Task: estimate the DFT (r2SCAN) result for rhombohedral Al28SiC20 in R3.
Answer: calculated band gap 1.13 eV

Q: What does DFT (r2SCAN) give for orthorhombic Lu2Mn2B7C in Pmc21?
A: The formation energy is -0.60 eV per atom.

Q: What does hybrid DFT (HSE06) give for trigonal PbCu2TiS4 in P3121?
A: The calculated band gap is 2.30 eV.

Task: estimate the r2SCAN+rVV10 result for triclinic LaBi15W8O48 in P1.
Answer: volume 13.4 Å³ per atom

Task: estimate the a hydrogen-like model (on r2SCAN+rVV10's band mass) result for H_i in rhombohedral NaInO2 in R-3m (remark: a hydrogen-like estimate).
Answer: interstitial hydrogen's donor level below the conduction-band bottom, by HSE06 0.05 eV and defect's deepest level by HSE06, from the nearer band edge 0.05 eV

Q: What does r2SCAN+rVV10 give for the (0001) surface of Pb2Bi2Te5 in P-3m1?
A: The work function is 5.63 eV.

Task: estimate the HSE06+D3 result for C12As4N12BrF31 in P1.
Answer: calculated band gap 4.94 eV

Task: estimate the DFT (r2SCAN) result for hexagonal SrAlSi (11-22) in P-6m2.
Answer: surface energy 0.84 J/m²

Q: What does r2SCAN+rVV10 give for Rh2BiSb in Pmn21?
A: The magnetic moment is 0.00 μB per atom.

Q: What does DFT (r2SCAN) give for hexagonal Sc4HC2SbO in P63mc?
A: The density is 4.40 g/cm³, the energy above competing phases is 130 meV/atom, the cohesive energy is 5.62 eV/atom and the states at Fermi level is 0.32 per eV per atom.

Q: What does HSEsol give for Ca36N11HTe18 in C2?
A: The calculated band gap is 0.97 eV.

Task: estimate the DFT (r2SCAN) result for orthorhombic ScPdSi (210) in Pnma.
Answer: surface energy 1.57 J/m²

Task: estimate the DFT (r2SCAN) result for RhPb in P6/mmm.
Answer: formation energy -0.15 eV per atom
Experiment gives RhPb (P6/mmm) a formation enthalpy of -33 kJ/mol (high-temperature direct synthesis calorimetry).

Task: estimate the DFT (r2SCAN) result for hexagonal Ca3SiO5 in P63mc.
Answer: bulk modulus 105 GPa

Q: What does r2SCAN+rVV10, without spin-orbit coupling, at 300 K give for orthorhombic GeSe2 in Fdd2?
A: The density-of-states mass of the electrons is 2.99 mₑ and the density-of-states mass of the holes is 6.71 mₑ.

Task: estimate the DFT (r2SCAN) result for rhombohedral Y4ThN5 in R-3m.
Answer: magnetic moment 0.00 μB per atom

Task: estimate the DFT (PBEsol) result for SrRuSi in P4/nmm.
Answer: shear modulus 30 GPa and Young's modulus 70 GPa

Q: What does r2SCAN+rVV10 give for orthorhombic Sr5GeTe3 (130) in Cmcm?
A: The surface energy is 0.51 J/m².

Task: estimate the r2SCAN+rVV10 result for monoclinic P2O3 (001) in P21.
Answer: surface energy 0.12 J/m²

Q: What does hybrid DFT (HSE06) give for triclinic Nb11Mo6ReO48 in P1?
A: The magnetic moment is 0.00 μB per atom.

Q: What does DFT (r2SCAN) give for Sr2GaAl in R3m?
A: The mean energy of a set of vacancies is 1.76 eV.

Q: What does r2SCAN+rVV10 give for monoclinic Ge3As2P (20-1) in C2/m?
A: The surface energy is 0.17 J/m².

Task: estimate the r2SCAN+rVV10 result for triclinic GdAg14Cd6GaSn6Te14Se14 in P1.
Answer: density 5.98 g/cm³, energy above competing phases 75 meV/atom and cohesive energy 3.08 eV/atom

Task: estimate the DFT (r2SCAN) result for triclinic Y3AuO6 in P-1.
Answer: magnetic moment 0.00 μB per atom

Task: estimate the DFT (r2SCAN) result for monoclinic PbZr11N16 in Pm.
Answer: magnetic moment 0.00 μB per atom

Q: What does DFT (r2SCAN) give for tetragonal KPb7Mo8O32 in P-4?
A: The shear modulus is 26 GPa and the Young's modulus is 68 GPa.

Task: estimate the hybrid DFT (HSE06) result for hexagonal Sr2CuSiH in P63/mmc.
Answer: calculated band gap 0.00 eV

Task: estimate the r2SCAN+rVV10 result for trigonal KLiTa2W16Se6S30 in P-3m1.
Answer: bulk modulus 42 GPa

Q: What does DFT (PBEsol) give for Ni3Al2Te2 in R-3m?
A: The density is 6.86 g/cm³, the energy above competing phases is 38 meV/atom and the states at Fermi level is 0.23 per eV per atom.

Q: What does DFT (r2SCAN) give for orthorhombic Ca5Al2 (121) in Ibam?
A: The surface energy is 0.52 J/m².

Q: What does DFT (r2SCAN) give for hexagonal WRe3C2 (20-23) in P-6m2?
A: The surface energy is 3.84 J/m².

Task: estimate the DFT (r2SCAN) result for VNi3 in Pmmn.
Answer: density 8.68 g/cm³, energy above competing phases 6 meV/atom, cohesive energy 4.88 eV/atom and states at Fermi level 0.79 per eV per atom